DFT results

r2SCAN+D3(BJ)-ATM run on BaAu2O4 (I41/a, no. 88) finished: lowest zone-centre optic mode frequency (negative when imaginary) = 89.04 cm^-1, direction-averaged optical dielectric constant = 5.843, directionally averaged long-wavelength refractive index = 2.417
r²SCAN run on rutile-type WO2, +0.5% biaxial strain in the (100) plane finished: volume per atom = 11.0 Å³ per atom; vs measured: unstrained WO2 (P21/c): volume = 11.09 Å³/atom (diffraction)
optB88-vdW run on Bi2STeCl2 (P3m1, no. 156) finished: calculated minimum direct energy gap = 0.995 eV
r²SCAN run on AlPbP (R3m, no. 160) finished: average DOS within approximately ±0.2 eV of the Fermi level = 0.410 states/eV per atom
HSE run on InPOS3 (P1) finished: formation enthalpy = -0.84 eV/atom
PET-OMat-S (machine-learned potential) run on Al6MoWCo4 (I4/mmm, no. 139) finished: volume per atom = 12.8 Å³ per atom
GGA-PBEsol run on B8P5Sb3 (Pm, no. 6) finished: lowest zone-centre optic mode frequency (negative when imaginary) = 84.11 cm^-1
MS1 run on WAl (P4/nmm, no. 129) finished: average DOS within approximately ±0.4 eV of the Fermi level = 0.487 states/eV per atom, isotropically averaged Drude plasma energy = 4.590 eV, in-plane Drude plasma frequency = 5.121 eV, c-axis unscreened plasma energy = 3.280 eV, ρ0λ averaged over transport directions = 13.54 10⁻¹⁶ Ω m², resistivity–mean free path product in the basal plane = 10.91 10⁻¹⁶ Ω m²